Compound & Symmetry & System & Functional & Volume [Å³ per atom] & experiment \\
\hline
Sn$_3$GeO$_8$ & Immm & uniaxial [010] strain of -0.75% & rigid-ion Morse (force field) & 11.3 & - \\
CuAu-ordered InGaP$_2$ & - & - & GGA-PBE & 23.5 & - \\
RbLaCuO$_3$ & Imm2 & at 4 gigapascals & GGA-PBEsol & 14.7 & - \\
Sc$_2$TlP$_3$ & P$\bar{6}$m2 & at 5 gigapascals & r²SCAN & 19.5 & - \\
β1-Ni$_3$Si & - & at 2.5 gigapascals & GGA-PBEsol & 10.3 & - \\
InGaAlN3 & Cm & Cm order with 71% unlike pairs & GGA-PBE & 12.7 & - \\
IrV$_2$NbO$_8$ & C2/m & - & GGA-PBE & 10.8 & - \\
CrCoSeTe & P3m1 & - & GGA-PBEsol & 17.7 & - \\
InCu$_7$O$_4$ & C2/m & uniaxial [001] strain of -0.5% & GGA-PBE & 14.7 & - \\
GeSiCSn & P3m1 & - & GGA-PBEsol & 17.4 & - \\
CoPd$_3$Ni$_2$ & Amm2 & - & EAM (force field) & 13.2 & - \\
ZrTi$_3$O$_8$ & Cmmm & -2.4% biaxial strain parallel to (010) & rigid-ion Morse (force field) & 10.6 & - \\
AgAlS$_2$ & P3m1 & uniaxial [1$\bar{1}$00] strain of +2% & GGA-PBEsol & 18.0 & unstrained AgAlS2 (P3m1): volume = 18.14 Å³/atom (diffraction) \\
hexagonal GdCl$_3$ & - & uniaxial [0001] strain of +2% & GGA-PBEsol & 23.5 & unstrained GdCl3 (P63/m): volume = 24.09 Å³/atom (diffraction) \\
monoclinic Fe$_3$Se$_4$ & C2/m & spin-paired calculation & GGA-PBE & 15.8 & Fe3Se4 (C2/m): volume = 17.70 Å³/atom (diffraction) \\
α′-NaV$_2$O$_5$ & - & - & r²SCAN & 12.1 & volume = 12.12 Å³/atom (diffraction) \\
CdHgO2 & P4/mmm & - & SevenNet-l3i5 (machine-learned potential) & 14.4 & CdHgO2 (C2/m): volume = 15.04 Å³/atom (diffraction) \\
Ca3PBi & P-6m2 & - & r²SCAN & 36.5 & - \\
IrRhPd$_2$ & C2/m & uniaxial [001] strain of -2% & GGA-PBEsol & 14.0 & - \\
cubic perovskite LiNbO$_3$ & - & - & LAK & 12.4 & LiNbO3 (R3c): volume = 10.62 Å³/atom (300 K, diffraction) \\
Ni$_2$PtPd & Pmmm & - & SevenNet-0 (machine-learned potential) & 13.3 & - \\
Mo₃ReS₈ & Pmm2 & -1.5% [100] uniaxial strain & PBE+D3(BJ) & 17.0 & - \\
Pb$_2$SnNbO$_6$ & P4/mmm & at 12 gigapascals & SevenNet-0 (machine-learned potential) & 13.1 & - \\
LaNi$_2$B$_2$C & I4/mmm & - & GGA-PBEsol & 11.4 & - \\
CsKFe$_4$As$_4$ & Cmmm & uniaxial [100] strain of -1.5% & MACE-MPA-0 (machine-learned potential) & 20.9 & - \\
rutile NiF2 & P42/mnm & - & PET-OMat-S (machine-learned potential) & 11.5 & volume = 11.11 Å³/atom (diffraction) \\
HfSi$_5$N$_8$ & F$\bar{4}$3m & - & WC & 9.2 & - \\
Sn$_2$SSe$_3$ & P$\bar{3}$m1 & at 1 gigapascals & r2SCAN+D3(BJ) & 24.6 & - \\
W$_3$MoSe$_8$ & Pmm2 & - & GFN1-xTB (tight binding) & 19.0 & - \\
Hf$_3$Zr$_2$O$_{10}$ & I4/mmm & +3% biaxial strain parallel to (001) & GGA-PBEsol & 11.2 & - \\
TiSiO4 & Pnc2 & -3% biaxial strain in the (001) plane & SevenNet-l3i5 (machine-learned potential) & 8.8 & - \\
Ga$_2$AlAsSb$_2$ & P3m1 & +0.5% biaxial strain parallel to (0001) & GGA-PBEsol & 27.0 & - \\